{"formula": "SrCa2Pd2", "sg": "P4/mbm", "case": "Pt substituting for Pd, 1 in 12", "xc": "r2SCAN+rVV10", "D(E) averaged from about 0.4 eV below to about 0.4 eV above E_F [states/eV per atom]": 0.399}
{"formula": "BaAuIn2Ge (barium gold indium germanide)", "sg": "Fmm2, No. 42", "xc": "DFT-r2SCAN", "D(E) averaged from about 0.4 eV below to about 0.4 eV above E_F [states/eV per atom]": 0.324}
{"formula": "NbMoTi2O8", "sg": "C222", "xc": "DFT-PBEsol", "D(E) averaged from about 0.4 eV below to about 0.4 eV above E_F [states/eV per atom]": 0.445, "spin polarization around the Fermi energy [%]": 49.28, "largest local spin magnetic moment μ_spin [μ_B]": 1.545}
{"formula": "Cu3AsS4", "sg": "P-43m, No. 215", "case": "substitutional lithium on the arsenic site, 1-in-8 replacement", "xc": "optB88-vdW", "D(E) averaged from about 0.4 eV below to about 0.4 eV above E_F [states/eV per atom]": 0.441}
{"formula": "WAl5 intermetallic", "sg": "P6322, No. 182", "case": "substitutional niobium on the aluminum site (site 3 of 3), 1-in-30 replacement", "xc": "DFT-r2SCAN", "D(E) averaged from about 0.4 eV below to about 0.4 eV above E_F [states/eV per atom]": 0.244}
{"formula": "CoPtNi3", "sg": "I4mm", "xc": "DFT-PBEsol", "D(E) averaged from about 0.4 eV below to about 0.4 eV above E_F [states/eV per atom]": 1.382, "spin polarization around the Fermi energy [%]": -54.68, "largest local spin magnetic moment μ_spin [μ_B]": 1.781}
{"formula": "Cr23C6 (chromium carbide)", "sg": "Fm-3m, No. 225", "xc": "HSE12s", "D(E) averaged from about 0.4 eV below to about 0.4 eV above E_F [states/eV per atom]": 0.490}
{"formula": "IrInO4 (iridium indium oxide)", "sg": "I41md, No. 109", "case": "neutral antisite iridium on the indium sublattice, supercell of 24 atoms", "xc": "TM", "D(E) averaged from about 0.4 eV below to about 0.4 eV above E_F [states/eV per atom]": 0.529}
{"formula": "InAgSeTe", "sg": "R3m, No. 160", "xc": "vdW-DF-cx", "D(E) averaged from about 0.4 eV below to about 0.4 eV above E_F [states/eV per atom]": 0.285}
{"formula": "NaCl-type indium monophosphide", "case": "substitutional chlorine on the phosphorus site, 1-in-16 replacement", "xc": "HSEsol", "D(E) averaged from about 0.4 eV below to about 0.4 eV above E_F [states/eV per atom]": 0.297}
{"formula": "YPtPdIn intermetallic", "sg": "P63mc, No. 186", "case": "neutral platinum vacancy, supercell of 32 atoms", "xc": "vdW-DF3-opt1", "D(E) averaged from about 0.4 eV below to about 0.4 eV above E_F [states/eV per atom]": 0.534}
{"formula": "D03 triiron aluminide", "xc": "WC", "D(E) averaged from about 0.4 eV below to about 0.4 eV above E_F [states/eV per atom]": 1.049, "spin polarization around the Fermi energy [%]": -31.25, "largest local spin magnetic moment μ_spin [μ_B]": 2.341, "observed": "ordered moment 2.18 μB (for Fe)"}
{"formula": "Mg2Pt3Pd8 intermetallic", "sg": "P-1, No. 2", "case": "neutral antisite platinum on the palladium sublattice (next to 2 Mg, 8 Pd and 2 Pt), supercell of 26 atoms", "xc": "MGGAC", "D(E) averaged from about 0.4 eV below to about 0.4 eV above E_F [states/eV per atom]": 0.992}
{"formula": "Mn4FeNi15 intermetallic", "sg": "P4/mmm, No. 123", "case": "substitutional aluminum on the nickel site (site 1 of 6), 6.67% Al doping", "xc": "DFT-PBEsol", "D(E) averaged from about 0.4 eV below to about 0.4 eV above E_F [states/eV per atom]": 1.038, "spin polarization around the Fermi energy [%]": -2.68, "total spin magnetic moment of the cell [μ_B]": 22.32, "largest local spin magnetic moment μ_spin [μ_B]": 3.195}
{"formula": "Ta4Nb3", "sg": "P6/mmm", "xc": "r2SCAN+SOC", "D(E) averaged from about 0.4 eV below to about 0.4 eV above E_F [states/eV per atom]": 0.907}
{"formula": "Fe3Ni intermetallic", "sg": "Pm-3n, No. 223", "case": "substitutional platinum on the nickel site, 25% Pt doping", "xc": "PBEsol+SOC", "D(E) averaged from about 0.4 eV below to about 0.4 eV above E_F [states/eV per atom]": 0.959, "total spin magnetic moment of the cell [μ_B]": 34.1, "largest local spin magnetic moment μ_spin [μ_B]": 2.620, "maximum on-site orbital magnetic moment (absolute value) [μ_B]": 0.080}
{"formula": "YNi4In intermetallic", "sg": "F-43m, No. 216", "case": "neutral antisite yttrium on the indium sublattice, supercell of 24 atoms", "xc": "r2SCAN+SOC", "D(E) averaged from about 0.4 eV below to about 0.4 eV above E_F [states/eV per atom]": 0.737}
{"formula": "L12 Pt3Co", "case": "substitutional titanium on the cobalt site, 1-in-8 replacement", "xc": "DFT-PBEsol", "D(E) averaged from about 0.4 eV below to about 0.4 eV above E_F [states/eV per atom]": 1.297, "spin polarization around the Fermi energy [%]": -41.77, "total spin magnetic moment of the cell [μ_B]": 19.1, "largest local spin magnetic moment μ_spin [μ_B]": 1.986}
{"formula": "Ti3Cu4Si2 (titanium copper silicide)", "sg": "P-62m, No. 189", "case": "neutral titanium vacancy, supercell of 27 atoms", "xc": "HSEsol", "D(E) averaged from about 0.4 eV below to about 0.4 eV above E_F [states/eV per atom]": 0.376}
{"formula": "Ba2Pd4CuSn3 intermetallic", "sg": "P-4m2, No. 115", "case": "substitutional strontium on the barium site, 1-in-8 replacement", "xc": "DFT-r2SCAN", "D(E) averaged from about 0.4 eV below to about 0.4 eV above E_F [states/eV per atom]": 0.536}
{"formula": "TiPdGe (titanium palladium germanide)", "sg": "P31m, No. 157", "xc": "rev-vdW-DF2", "remark": "doubtful: the average over energy may be far from the value at the Fermi level itself, and can even change the other way", "D(E) averaged from about 0.4 eV below to about 0.4 eV above E_F [states/eV per atom]": 0.652}
{"formula": "SrCaF2 (strontium calcium fluoride)", "sg": "R-3m, No. 166", "case": "substitutional oxygen on the fluorine site, 6.25% O doping", "xc": "DFT-HSE06", "remark": "doubtful: the average over energy may be far from the value at the Fermi level itself, and can even change the other way", "D(E) averaged from about 0.4 eV below to about 0.4 eV above E_F [states/eV per atom]": 0.215}
{"formula": "MgNi2P2 (magnesium nickel phosphide)", "sg": "I4/mmm, No. 139", "case": "substitutional copper on the nickel site, 1-in-10 replacement", "xc": "DFT-HSE06", "D(E) averaged from about 0.4 eV below to about 0.4 eV above E_F [states/eV per atom]": 0.277}
{"formula": "Y2Sc2CdIn11 intermetallic", "sg": "I4mm, No. 107", "case": "middle dopant–dopant configuration", "xc": "DFT-PBEsol", "D(E) averaged from about 0.4 eV below to about 0.4 eV above E_F [states/eV per atom]": 0.420}
{"formula": "L1₁-ordered CuPt", "case": "substitutional tin on the platinum site, 12.5% Sn doping", "xc": "DFT-PBEsol", "D(E) averaged from about 0.4 eV below to about 0.4 eV above E_F [states/eV per atom]": 0.388}
{"formula": "La8PtAs3Te4", "sg": "R-3m", "case": "S substituting for Te (site 1 of 2), 1 in 8", "xc": "DFT-HSE06", "D(E) averaged from about 0.4 eV below to about 0.4 eV above E_F [states/eV per atom]": 0.478}
{"formula": "Sr3Nb2O7 (strontium niobium oxide)", "sg": "I4/mmm, No. 139", "case": "neutral interstitial niobium, supercell of 24 atoms", "xc": "DFT-PBEsol", "D(E) averaged from about 0.4 eV below to about 0.4 eV above E_F [states/eV per atom]": 0.472}
{"formula": "TaB", "sg": "Cmcm", "case": "Cl substituting for B, 25% Cl", "xc": "DFT-PBEsol", "remark": "doubtful: it relaxed to a cell whose proportions differ from the given one's by over 8%", "D(E) averaged from about 0.4 eV below to about 0.4 eV above E_F [states/eV per atom]": 0.402}
{"formula": "Zr2HfSe2Te4", "sg": "P1, No. 1", "case": "substitutional arsenic on the tellurium site (site 1 of 4), 1-in-16 replacement", "xc": "DFT (LDA)", "D(E) averaged from about 0.4 eV below to about 0.4 eV above E_F [states/eV per atom]": 0.231}
{"formula": "VNi6Si (vanadium nickel silicide)", "sg": "P4/mmm, No. 123", "case": "substitutional platinum on the nickel site (next to 8 Ni and 4 Si), 8.33% Pt doping", "xc": "DFT-PBEsol", "remark": "doubtful: the average over energy may be far from the value at the Fermi level itself, and can even change the other way", "D(E) averaged from about 0.4 eV below to about 0.4 eV above E_F [states/eV per atom]": 0.848}
{"formula": "PtPd14Cu intermetallic", "sg": "Amm2, No. 38", "case": "neutral antisite platinum on the palladium sublattice (site 1 of 7), supercell of 48 atoms", "xc": "DFT-HSE06", "D(E) averaged from about 0.4 eV below to about 0.4 eV above E_F [states/eV per atom]": 1.165}
{"formula": "RhAg2In intermetallic", "sg": "P4/mmm, No. 123", "case": "neutral antisite indium on the rhodium sublattice, supercell of 32 atoms", "xc": "DFT-r2SCAN", "D(E) averaged from about 0.4 eV below to about 0.4 eV above E_F [states/eV per atom]": 0.360}